{"formula": "Au4BiCe", "sg": "#186", "xc": "r2SCAN meta-GGA", "volume per atom [A^3/atom]": 22}
{"formula": "KLuS2", "sg": "R-3m", "observed": "volume 24.61 Å³/atom (301 K, diffraction)", "xc": "r2SCAN+rVV10", "volume per atom [A^3/atom]": 24}